Calculated properties

At the r²SCAN+rVV10 level, TiSnTaSe₆ (space group No. 156) shows a volume per atom of 23.5 Å3/atom.
At the DFT (PBEsol) level, Ba2BiO3F (space group P4/nmm) shows a theoretical min. direct gap of 0.996 eV.
According to PET-OMat-S (machine-learned potential), TaMoCo₅Pt (space group No. 5) has a polycrystalline transverse sound velocity of 3.064 km s⁻¹ and an elastic Debye temperature θD of 438.5 K.
According to mBJ, ordered Sn₀.₇₅Si₀.₂₅SSe (space group No. 10) (+0.75% (100) biaxial strain) (remark: doubtful) has an orientationally averaged effective hole mass (harmonic average) of 0.607 mₑ.
According to PET-OMat-S (machine-learned potential), Y6AlN7 (space group I4/mmm) has an elastic modulus C44 of 122.0 GPa, a Poisson's ratio (Hill) of 0.194, a longitudinal acoustic velocity (polycrystalline average) of 7.440 km s⁻¹, a polycrystalline transverse sound velocity of 4.585 km s⁻¹ and an elastic Debye temperature θD of 623.6 K.
According to PET-MAD-S 1.6+D3(BJ) (machine-learned potential), ordered Mg₀.₂₅Zn₀.₅Hg₀.₂₅S (space group No. 82) has a volume per atom of 21.5 Å3/atom.
According to HISS+SOC, Nb₈Ni₃Au (space group No. 12) has a volume per atom of 15.7 Å3/atom.
At the DFT (PBEsol) level, La₂Ni₄AuSi₃ (space group No. 115) shows a near-Fermi-level density of states (DOS, window half-width ≈ 0.2 eV) of 0.690 states/eV per atom.
According to rVV10, TaW₂Se₄Te₂ (space group No. 156) has an E_f of -0.32 eV per atom.
At the HSE06+D3 level, C₂₇H₂₀OSe₂ (space group No. 2) shows a volume per atom of 10.7 Å3/atom. Experimentally, it has a volume of 11.08 Å³/atom (298 K, diffraction).
At the r²SCAN+D3(BJ) level, Ga3AlTeSe3 (space group P3m1) shows a volume per atom of 26.0 Å3/atom.
At the PET-OMAD-S (machine-learned potential) level, Hg3ZnSe2Te2 (space group Pmm2) (remark: without LO-TO splitting) shows a highest optical phonon frequency at Γ of 184 cm-1.
According to MS-B86bl, CePd₂Zn₃ (space group No. 191) (in the unit cell of CeFe₂Zn₃) has a magnetization M of 0.14 μ_B/atom.
According to r²SCAN+D3(BJ), ordered Zr₀.₅Ti₀.₅SeHBr (space group No. 160) (-1.5% (0001) biaxial strain) has an elastic strain energy of 5.376 meV atom⁻¹ and a mean in-plane stress σ∥ (positive = tensile) of -3.219 GPa.
According to PBEsol+DMFT, TiMnPdCd (space group No. 47) (+1.5% equibiaxial strain in (010), other strain components zero) has a theoretical bandgap energy of 0.00 eV.
At the HSE06 hybrid DFT level, Fe₆Cu₃PdNi₂ (space group No. 123) shows a magnetization M of 1.68 μ_B/atom.
At the HISS level, Hf₃MnPd₁₂ (space group No. 123) (sheared by +1.5% between the [001] and [110] axes) (remark: doubtful: the result may have an error that comes from the set-up or the analysis) shows a maximum atom-resolved spin moment of 4.619 Bohr magnetons.
According to r2SCAN meta-GGA, Pt₂GaSn (space group No. 43) has a B0 of 139 GPa.
According to rMGGAC, ordered Mg₀.₅Cd₀.₅S (space group No. 123) has a theoretical bandgap energy of 1.49 eV.
At the PBEsol+DMFT level, Mn₂Ga₅ (space group No. 127) (+2.4% (110) biaxial strain) shows a theoretical bandgap energy of 0.00 eV.
According to r2SCAN meta-GGA, CoPt₄Ni₃Si₄ (space group No. 6) (+3% (001) biaxial strain) has a near-Fermi-level density of states (DOS, window half-width ≈ 0.4 eV) of 0.334 states/eV per atom, an elastic strain energy of 19.24 meV atom⁻¹ and a mean in-plane stress σ∥ (positive = tensile) of 7.826 GPa.
At the PET-OMat-S (machine-learned potential) level, W₈Co (space group No. 139) shows an E_f of 0.13 eV per atom.
According to mBEEF, chalcopyrite CdSnAs₂ (+3% equibiaxial strain in (001), other strain components zero) has an elastic strain energy of 15.50 meV atom⁻¹ and a mean in-plane stress σ∥ (positive = tensile) of 2.970 GPa.
At the TASK level, LaZn₂SbAs (space group No. 129) shows a near-Fermi-level density of states (DOS, window half-width ≈ 0.2 eV) of 0.299 states/eV per atom.